Calculated properties

formula  space group  theory  mean atomic volume [Å³ per atom]  experiment
BO  #58  r2SCAN  11.0  -
LiPaO₃  #161  r2SCAN  13.2  -
ZnIn2P4  I-42d  r2SCAN+rVV10  23.1  -
RaBa2SrCe3ThAs8  C2/m  r2SCAN+rVV10  30.7  -
Tc₂Os₃C  #187  r2SCAN  12.6  -
Ti₄WN₅  #87  r2SCAN  9.6  -
α-FeSi₂  -  r2SCAN  12.2  volume = 12.88 Å³/atom (diffraction)
Sc₂GeSe₄  #166  r2SCAN+rVV10  23.7  -